We ran LDA on MgCdGe2As4 in I-4 (remark: doubtful: the gap is so narrow that the bands may be crossed or inverted) and found that its calculated minimum direct energy gap is 0.104 eV.
When orthorhombic CdSrBaSb2 in Cmc2_1, no. 36 is calculated with HSE06, the calculated minimum direct energy gap is 1.170 eV and the direction-averaged hole mass mh (harmonic mean) is 0.249 mₑ.
We ran GLLB-SC on monoclinic Zn3CdSe2Te2 in Cm, no. 8 and found that its calculated minimum direct energy gap is 1.189 eV.
We ran DD-r2SCANH on chalcopyrite BeSiAs2 and found that its calculated minimum direct energy gap is 1.756 eV.
We ran WC on monoclinic PbCl2 in P2_1/m, no. 11 (+1.5% biaxial strain in the (100) plane, other dimensions held) (remark: doubtful: the k-points may have missed a band edge, or a crossing of bands) and found that its calculated minimum direct energy gap is 3.628 eV. In experiments on PbCl2 (Pnma), the band gap is 4.86 eV (probably a direct gap, at an unstated temperature, from optical spectra, on microcrystals embedded in NaCl).
We ran evGW@r2SCAN on tetragonal VGaO4 in I4_1/amd, no. 141 (on the lattice of ScVO4) and found that its calculated minimum direct energy gap is 4.784 eV.
When monoclinic B4NP2As in Pm, no. 6 is calculated with r2SCANh, the calculated minimum direct energy gap is 1.001 eV.
When PbN3Cl in P21/m (+2.4% uniaxial strain along [001]) is calculated with HISS, the calculated minimum direct energy gap is 4.179 eV.
We ran MN12-SX on Tl3VO4 in Imm2 (-1.5% uniaxial strain along [100]) and found that its calculated minimum direct energy gap is 3.760 eV.
We ran r2SCAN+D3(BJ) on trigonal HfSeTe in P3m1, no. 156 (remark: doubtful: the gap is so narrow that the bands may be crossed or inverted) and found that its calculated minimum direct energy gap is 0.958 eV.
We ran HSE06 on rhombohedral Zn3CdMgSe5 in R3m, no. 160 and found that its calculated minimum direct energy gap is 2.035 eV.
We ran evGW0@r2SCAN on monoclinic SnRbSe2F in P2_1/m, no. 11 and found that its calculated minimum direct energy gap is 2.399 eV.
We ran ωB97X on GeSi2 in P-3m1 and found that its calculated minimum direct energy gap is 6.161 eV.
When Li2O in Fm-3m (-3% biaxial strain in the (110) plane) is calculated with DD-r2SCANH, the calculated minimum direct energy gap is 9.480 eV.
When Si2C3 in I-4m2 is calculated with HSE06, the calculated minimum direct energy gap is 2.569 eV.
When monoclinic TlNa2KBrCl3 in Pm, no. 6 (+3% biaxial strain in the (001) plane, other dimensions held) is calculated with r2SCAN+rVV10, the calculated minimum direct energy gap is 4.210 eV.
When Bi5SbWO12 in P1 (+1.5% biaxial strain in the (010) plane) is calculated with DD-PBE0, the calculated minimum direct energy gap is 3.626 eV.
When tetragonal Zn2CdBeTe4 in P-4m2, no. 115 is calculated with HSE06, the calculated minimum direct energy gap is 2.265 eV.
We ran mBJ on monoclinic BaGeAs2O8 in C2/m, no. 12 and found that its calculated minimum direct energy gap is 5.351 eV.
When rhombohedral ordered InP0.8As0.2 in R3m, no. 160 is calculated with HSE06, the calculated minimum direct energy gap is 1.047 eV.
We ran HSE06 on rhombohedral SnZn2SiO6 in R3, no. 146 and found that its calculated minimum direct energy gap is 4.450 eV.
When cubic VAg3Te4 in P-43m, no. 215 (+2% biaxial strain in the (110) plane, other dimensions held) is calculated with HSE06, the calculated minimum direct energy gap is 1.457 eV, the strain energy per atom is 3.239 meV atom⁻¹ and the average in-plane normal stress (+ tensile, − compressive) is 0.736 GPa.
When trigonal Pt3Ti3Ge2Si in P3m1, no. 156 is calculated with DD-RSH-CAM, the calculated minimum direct energy gap is 1.987 eV.
When tetragonal ScHg2AgSe4 in I-42m, no. 121 (on the lattice of AgHg2AlSe4) is calculated with LDA, the calculated minimum direct energy gap is 0.804 eV.